Crystal & Space group & Case & Theory & Remark & Result & expt. \\
\hline
Li$_{2}$BaCrO$_{4}$ & No. 121 & uudd state & LDA & - & largest local magnetic moment (spin contribution) 1.527 μ_B; total energy with respect to the solution started from parallel spins -1.197 meV per Cr atom & - \\
Th3P4-type U$_{3}$Sb$_{4}$ & - & +1.6% biaxial strain parallel to (111) & PBEsol & - & largest local magnetic moment (spin contribution) 1.871 μ_B; ΔE vs. the undeformed cell 5.648 meV atom⁻¹; mean in-plane stress σ$_{∥}$ (positive = tensile) 2.184 GPa & unstrained U3Sb4 (Th3P4 type, I-43d): ordered moment 1.72 μB (for U, U1-4 sites, net moment along [001]) \\
Re4Mn9Co & P63/mmc & - & PBE & - & largest local magnetic moment (spin contribution) 3.010 μ_B & - \\
Na3CrCl6 & P-31c & - & r²SCAN & - & largest local magnetic moment (spin contribution) 2.721 μ_B & - \\
FeGaI$_{6}$ & No. 8 & pressure: 2 GPa & r²SCAN+D3(BJ) & - & largest local magnetic moment (spin contribution) 3.640 μ_B & - \\
MnRuPt$_{6}$ & No. 225 & - & PBEsol & - & largest local magnetic moment (spin contribution) 3.912 μ_B & - \\
CoGaB2O6 & R-3 & spins alternating (0001) planes & PBEsol & - & largest local magnetic moment (spin contribution) 0.000 μ_B; energy difference ΔE relative to the calculation started from ferromagnetic (FM) order -822.3 meV per Co atom & - \\
RbCrS$_{2}$O$_{8}$ & No. 147 & constrained to the KCrS$_{2}$O$_{8}$ lattice & OFR2 & - & largest local magnetic moment (spin contribution) 2.783 μ_B & - \\
LaIrNbO$_{6}$ & No. 163 & - & PBEsol & - & largest local magnetic moment (spin contribution) 0.605 μ_B & - \\
Ca$_{2}$MnO$_{3}$ & No. 71 & - & LDA & - & largest local magnetic moment (spin contribution) 4.061 μ_B & - \\
CuPdSn$_{2}$S$_{6}$ & No. 8 & - & HSE06 & - & largest local magnetic moment (spin contribution) 0.430 μ_B & - \\
Cs$_{2}$RbFeF$_{6}$ & No. 87 & antiferromagnetic order between adjacent (110) planes & PBEsol & - & largest local magnetic moment (spin contribution) 3.911 μ_B; ΔE relative to the FM-initialized calculation 0.00 meV per Fe atom & - \\
UAu$_{2}$ & No. 65 & +1% biaxial strain parallel to (001) & PBEsol & doubtful: the result may have an error that comes from the set-up or the analysis & largest local magnetic moment (spin contribution) 2.166 μ_B & unstrained UAu2 (P6/mmm): ordered moment 1 μB (for U, 2 K, magnetometry and neutron diffraction) \\
Eu$_{2}$H$_{3}$Cl & No. 164 & - & HISS & - & largest local magnetic moment (spin contribution) 6.812 μ_B & - \\
CrFe$_{5}$Al$_{4}$ & No. 123 & [001] axis strained uniaxially by +1.5% & PBEsol & - & largest local magnetic moment (spin contribution) 0.707 μ_B; ΔE vs. the undeformed cell 1.568 meV atom⁻¹; uniaxial stress σ (positive in tension) 2.978 GPa & - \\
NaGdSe$_{2}$ & No. 166 & - & LDA (VWN) & - & largest local magnetic moment (spin contribution) 6.910 μ_B & - \\
CaMnO$_{3}$ (calcium manganate) & No. 221 & - & HSE06 & not the ground state & largest local magnetic moment (spin contribution) 2.603 μ_B & CaMnO3 (perovskite, Pnma): ordered moment 2.7 μB (for Mn, 97% of Mn as Mn4+) \\
SrMnSn & P4/nmm & at 1 GPa & r²SCAN & - & largest local magnetic moment (spin contribution) 4.123 μ_B & - \\
MnPd & P4/mmm & +2% biaxial strain in the (001) plane & PBEsol+SOC & not the ground state & largest local magnetic moment (spin contribution) 3.877 μ_B; maximum absolute local orbital moment 0.029 μ_B & unstrained MnPd (CuAuI type, P4/mmm): ordered moment 4.4 μB (for Mn, 298 K, neutron diffraction) \\
VTiNbS$_{6}$ & No. 8 & - & HSE06+D3(BJ) & - & largest local magnetic moment (spin contribution) 1.412 μ_B & - \\
Sr$_{3}$ZrFe$_{2}$O$_{9}$ & No. 123 & - & HSE06 & - & largest local magnetic moment (spin contribution) 3.720 μ_B & - \\
matlockite-type gadolinium oxychloride & - & [001] axis strained uniaxially by -1.5% & optB86b-vdW+U+SOC & - & largest local magnetic moment (spin contribution) 6.803 μ_B; maximum absolute local orbital moment 0.009 μ_B & - \\
CrSCl & Pmmn & +1% biaxial strain in the (001) plane, other dimensions held & rev-vdW-DF2 & - & largest local magnetic moment (spin contribution) 2.896 μ_B; magnetocrystalline anisotropy per atom (positive favours an easy axis over an easy plane) -0.004 meV atom⁻¹; magnetocrystalline anisotropy constant K (K > 0 for an easy axis) -0.031 MJ/m³; orbital moment of the most magnetic element -0.022 μ_B; ΔE vs. the undeformed cell 1.664 meV atom⁻¹; mean in-plane stress σ$_{∥}$ (positive = tensile) 1.585 GPa & - \\
BaFeS2O8 & P-3m1 & +1.5% uniaxial strain along [0001] & vdW-DF & - & largest local magnetic moment (spin contribution) 3.621 μ_B & - \\